Crystal, Symmetry, System, Functional, Remark, Result, measured
SnHgAg2Te3S, Cm, Sn vacancy, the study of a defect in DD-RSH-CAM (with r²SCAN+rVV10's lattice and size correction), -, "defect's donor level by DD-RSH-CAM, below the conduction-band bottom 0.37 eV; defect's deepest level by DD-RSH-CAM, from the nearer band edge 0.34 eV", -
InGa2As3, Cc, -, DFT-r2SCAN, -, formation energy -0.4 eV/atom, -
Pd5Ti, Cmmm, -, DFT-r2SCAN, -, density 10.81 g/cm³; energy above competing phases -14 meV/atom; cohesive energy 4.69 eV/atom; states at Fermi level 0.47 per eV per atom, -
Au3LaGe2, C2/m, -, DFT-r2SCAN, -, shear modulus 28 GPa; Young's modulus 76 GPa, -
AgPS, Pnma, (100) surface plane, DFT-r2SCAN, -, ionization potential 4.7 eV, -
ZnAuLaAs2, Cm, -, r²SCAN+rVV10, -, bulk modulus 83 GPa, -
L21 InZrPd2, -, -, DFT-r2SCAN, -, density 9.75 g/cm³; energy above competing phases -28 meV/atom; cohesive energy 4.82 eV/atom; states at Fermi level 0.66 per eV per atom, -
DySiO, R-3m, (0001) surface, DFT-r2SCAN, -, surface energy 1.0 J/m2, -
Cu23Lu24SbO72, P-1, -, r²SCAN+U, the magnetic order is undecided, magnetic moment 0.0 μB/atom, -
Bi2Ge3O9, P63/m, -, DD-r²SCANH with spin-orbit coupling, -, excess of the least direct gap over the band gap by DD-r2SCANH 0.00 eV, -
Hf2RbN3, I4/mmm, -, DFT-r2SCAN, -, volume 16 Å³/atom, -
V4P3, Cmcm, (001) surface, DFT-r2SCAN, -, work function 4.7 eV, -
CdLi2GeO4, Pmn21, -, an optimally tuned hybrid with spin-orbit coupling, -, calculated band gap 5.4 eV, -
BaCu2Te2, Pnma, -, DFT-HSE06, -, "complexity factor of the holes in HSE06 1.0; hole mass in HSE06, in the lightest direction 0.25 mₑ; hole mass in HSE06, in the heaviest direction 0.85 mₑ; least vertical distance from the holes' band to the next, near its edge, in HSE06 0.14 eV; assured complexity factor of the holes in HSE06 1.0; assured density-of-states mass of the holes in HSE06 0.44 mₑ", -
AlIr3Sc2, Cmmm, -, DFT-PBEsol, -, shear modulus 97 GPa; Young's modulus 250 GPa, -
Ga7Te10, R32, -, r²SCAN+rVV10, -, volume 31 Å³/atom, volume 31.10 Å³/atom (diffraction)
Zr5InPb3, P63/mcm, -, DFT-r2SCAN, -, formation energy -0.4 eV/atom, -
Co3Sc2Ge5, Cmc21, "(061) surface plane, spin-restricted", DFT-PBEsol, -, surface energy 1.6 J/m2, -
Zn4HgSe5, R3m, -, DFT-HSE06, -, calculated band gap 1.3 eV, -
Cr2Ti2C3, C2/m, (201) surface plane, DFT-r2SCAN, -, work function 4.1 eV, -
CaAl2C2, P-3m1, -, DFT-r2SCAN, -, bulk modulus 132 GPa, -
Ga2AgLiTe4, I-4, -, DFT-r2SCAN, -, electronic permittivity by r2SCAN 8.03, -
SnHgCu2TeS3, Cm, -, "derived from HSE06, and from the study of doping limits (r²SCAN, against HSE06's band edges)", -, span between the two doping limits 0.68 eV, -
ZnCdMg2S4, Pmn21, -, r²SCAN+rVV10, -, shear modulus 22 GPa; Young's modulus 58 GPa, -